Q: What does r2SCAN give for NaSi3BO8 [P-1]?
A: The rigidity modulus μ of the isotropic aggregate is 50.5 GPa, the E_iso is 124 GPa, the isotropic Poisson's ratio is 0.229, the C11 is 229 GPa, the C12 is 13.5 GPa and the C13 is 50.7 GPa.

When CaMgSi2O6 (C2/c) is measured, the shear modulus is 67 GPa (Ca-pyroxene), the Young's modulus is 170 GPa (diopside, sintered bioceramic) and the Poisson's ratio is 0.25 (diopside, isotropic Voigt-Reuss-Hill average from single-crystal elastic constants).
Q: What does BLYP give for diopside (CaMgSi₂O₆)?
A: The rigidity modulus μ of the isotropic aggregate is 59.3 GPa, the E_iso is 146 GPa, the isotropic Poisson's ratio is 0.229, the C11 is 168 GPa, the C12 is 53.7 GPa and the C13 is 44.8 GPa.

Measurements on Mg2Pb (Fm-3m) find a shear modulus of 28.3 GPa, a Young's modulus of 68.2 GPa, a Poisson's ratio of 0.21, a C11 of 71.7 GPa and a C12 of 22.1 GPa.
Task: estimate the rVV10 result for antifluorite Mg₂Pb.
Answer: rigidity modulus μ of the isotropic aggregate 19.8 GPa, E_iso 49.7 GPa, isotropic Poisson's ratio 0.251, C11 53.7 GPa, C12 23.1 GPa and C13 23.1 GPa

Experiment gives Be4B (P4/nmm) a shear modulus of 135 GPa (ceramic, contains BeO and BeB2 impurities and some porosity) and a Poisson's ratio of 0.094 (ceramic, 1.5% voids).
Task: estimate the B3LYP result for Be₄B [P4/nmm, #129].
Answer: rigidity modulus μ of the isotropic aggregate 154 GPa, E_iso 339 GPa, isotropic Poisson's ratio 0.0961, C11 381 GPa, C12 -10.7 GPa and C13 51.9 GPa

Q: What does PBE0 give for rock-salt BaS?
A: The rigidity modulus μ of the isotropic aggregate is 26.0 GPa, the E_iso is 65.3 GPa, the isotropic Poisson's ratio is 0.255, the C11 is 96.4 GPa, the C12 is 18.4 GPa and the C13 is 18.4 GPa.

As measured, GaS (P63/mmc) has a C11 of 155 GPa (β, neutron scattering), a C12 of 35.7 GPa (single crystal) and a C13 of 15 GPa (295 K, ultrasound).
Q: What does LAK give for β-GaS [P63/mmc]?
A: The rigidity modulus μ of the isotropic aggregate is 21.0 GPa, the E_iso is 54.3 GPa, the isotropic Poisson's ratio is 0.292, the C11 is 122 GPa, the C12 is 29.0 GPa and the C13 is 12.0 GPa.

Task: estimate the revPBE+D3 result for Ca₄LaO(BO₃)₃ [Cm, #8].
Answer: rigidity modulus μ of the isotropic aggregate 38.1 GPa, E_iso 101 GPa, isotropic Poisson's ratio 0.323, C11 148 GPa, C12 62.7 GPa and C13 79.2 GPa

Measurements on CoAl (Pm-3m) find a Young's modulus of 294 GPa (B2).
Q: What does r2SCAN give for B2 CoAl [Pm-3m]?
A: The rigidity modulus μ of the isotropic aggregate is 139 GPa, the E_iso is 330 GPa, the isotropic Poisson's ratio is 0.191, the C11 is 326 GPa, the C33 is 326 GPa and the C44 is 161 GPa.

Task: estimate the AM05 result for hP12-WB2 [P63/mmc].
Answer: rigidity modulus μ of the isotropic aggregate 241 GPa, E_iso 586 GPa, isotropic Poisson's ratio 0.214, C11 624 GPa, C12 156 GPa and C13 199 GPa

In experiments on Ti4Ni2O (phase not stated), the Young's modulus is 261.9 GPa (reaction phase in brazed joint, nanoindentation).
Q: What does revPBE give for η-carbide-type Ti₄Ni₂O?
A: The rigidity modulus μ of the isotropic aggregate is 71.0 GPa, the E_iso is 186 GPa, the isotropic Poisson's ratio is 0.309, the C11 is 260 GPa, the C12 is 113 GPa and the C13 is 113 GPa.

Task: estimate the r2SCAN+rVV10 result for rock-salt YbSe [Fm-3m].
Answer: rigidity modulus μ of the isotropic aggregate 46.1 GPa, E_iso 110 GPa, isotropic Poisson's ratio 0.193, C11 160 GPa, C12 9.6 GPa and C13 9.6 GPa

Q: What does RPBE give for IrAs₃ [Im3̄, #204]?
A: The rigidity modulus μ of the isotropic aggregate is 82.1 GPa, the E_iso is 201 GPa, the isotropic Poisson's ratio is 0.225, the C11 is 240 GPa, the C12 is 63.1 GPa and the C13 is 63.1 GPa.

Q: What does r2SCANh give for otavite (CdCO₃) [R3̄c, #167]?
A: The rigidity modulus μ of the isotropic aggregate is 36.9 GPa, the E_iso is 99.4 GPa, the isotropic Poisson's ratio is 0.348, the C11 is 198 GPa, the C12 is 102 GPa and the C13 is 83.1 GPa.

When CrN (Fm-3m) is measured, the Young's modulus is 400 GPa (B1-NaCl). When CrN (Fm-3m) is measured, the Poisson's ratio is 0.22 (film).
Task: estimate the revPBE+D3 result for rock-salt CrN.
Answer: rigidity modulus μ of the isotropic aggregate 164 GPa, E_iso 406 GPa and isotropic Poisson's ratio 0.242

Q: What does HSE06+D3 give for alpha-BeH2 [Ibam]?
A: The rigidity modulus μ of the isotropic aggregate is 30.2 GPa, the E_iso is 68.1 GPa, the isotropic Poisson's ratio is 0.128, the C11 is 62.2 GPa, the C12 is 2.8 GPa and the C13 is 2.8 GPa.

Experiment gives Cu6Sn5 (C2/c) a shear modulus of 32.68 GPa (293 K, from Young's modulus and Poisson's ratio measured in compression), a Young's modulus of 85.56 GPa (293 K, static compression test) and a Poisson's ratio of 0.31 (ultrasonic pulse-echo).
Q: What does AM05 give for Cu₆Sn₅ [C2/c, #15]?
A: The rigidity modulus μ of the isotropic aggregate is 44.2 GPa, the E_iso is 115 GPa, the isotropic Poisson's ratio is 0.299, the C11 is 161 GPa, the C12 is 64.0 GPa and the C13 is 60.5 GPa.